Calculated properties

1. gamma-zinc chloride: PET-OMAD-S+D3(BJ) (machine-learned potential) mean atomic volume 22.6 Å³/atom; vs experimental value: ZnCl2 (P21/c): volume = 25.10 Å³/atom (diffraction)
2. tetragonal TlSe [I4/mcm]: GGA-PBEsol mean atomic volume 27.6 Å³/atom; vs experimental value: volume = 28.02 Å³/atom (diffraction)
3. silver antimony telluride [P4/mmm]: r²SCAN mean atomic volume 28.2 Å³/atom; vs experimental value: volume = 27.91 Å³/atom (293 K, diffraction)
4. Hf2TiN2 [P2/m]: PET-MAD-S 1.6 (machine-learned potential) mean atomic volume 13.0 Å³/atom
5. Al6VGaO12 [R3]: GGA-PBEsol mean atomic volume 8.9 Å³/atom
6. TiSnF8 [Cmmm]: PBE+D3(BJ) mean atomic volume 13.2 Å³/atom
7. AgCuAl2 [P4mm]: EAM (force field) mean atomic volume 15.6 Å³/atom
8. SiGe3O8 [P3m1]: rigid-ion Morse (force field) mean atomic volume 19.8 Å³/atom